compound & space group & method & result & experiment \\
\hline
lutetium oxychloride & P4/nmm & HSE06 & computed E_g (direct) 6.48 eV & - \\
gallium(II) selenide & P-6m2 & HSE06 & computed E_g (direct) 1.60 eV & smallest direct gap = 2.02 eV (2H epsilon layered hexagonal, 300 K, optical absorption) \\
KZnAs & P63/mmc & r2SCAN+rVV10 with independent particles and HSE06's gap, where absorption reaches 1 per μm & photon energy at which the absorption coefficient reaches 1 μm⁻¹ 1.26 eV & - \\
Mo2P3 & P-6m2 & r²SCAN & magnetic moment 0.00 μ_B/atom & - \\
Ag6S5 & P1 & r²SCAN & formation energy from the elements 0.03 eV atom⁻¹ & - \\
In3ICl2 & C2/m & r2SCAN+rVV10 & volume per atom 31.1 Å³/atom & - \\
rubidium oxalate & Pbam & HSE06 & magnetic moment 0.00 μ_B/atom & - \\
ScHBrF & Cmc21 & HSE06+D3 & magnetic moment 0.00 μ_B/atom & - \\